Simulation summary

* GaAlP2 (Pmc2_1, no. 26): PET-OMAD-S (machine-learned potential) volume 20.3 Å³/atom
* Ni3Cu5 (Cm, no. 8): EAM (force field) volume 11.6 Å³/atom
* Ag2Cd (I4/mmm, no. 139), under biaxial strain of -1.5% in the (001) plane: vdW-DF-cx volume 17.8 Å³/atom
* cubic CsPbBr3 (Pm-3m), +3% uniaxial strain along [110]: PET-MAD-S 1.6 (machine-learned potential) volume 42.2 Å³/atom; vs observed: unstrained CsPbBr3 (Pm-3m): volume = 40.45 Å³/atom (diffraction)
* LaCu2 (P6/mmm, no. 191): MACE-MPA-0 (machine-learned potential) volume 21.1 Å³/atom; vs observed: volume = 20.81 Å³/atom (diffraction)
* In2AlSb3 (P3m1, no. 156), uniaxially strained by +2% along [11-20]: LAK volume 35.5 Å³/atom
* Ga5AlN6 (Cm, no. 8), under biaxial strain of +2.4% in the (001) plane: DFT (PBE) volume 12.0 Å³/atom
* Cd4PTe2Br (Pmm2, no. 25): PW91 volume 33.7 Å³/atom
* Hg2TeS (P-4m2, no. 115): PET-OMAD-S (machine-learned potential) volume 29.8 Å³/atom
* Pb4SSeTe2 (C2/m), +0.75% uniaxial strain along [100]: PET-OMat-S (machine-learned potential) volume 31.9 Å³/atom
* SnSi5Ge6 (P-4m2, no. 115): DFT (PBEsol) volume 22.6 Å³/atom
* CoCuAl3 (I4mm, no. 107), under biaxial strain of -1% in the (001) plane: CHGNet 0.3.0 (machine-learned potential) volume 13.2 Å³/atom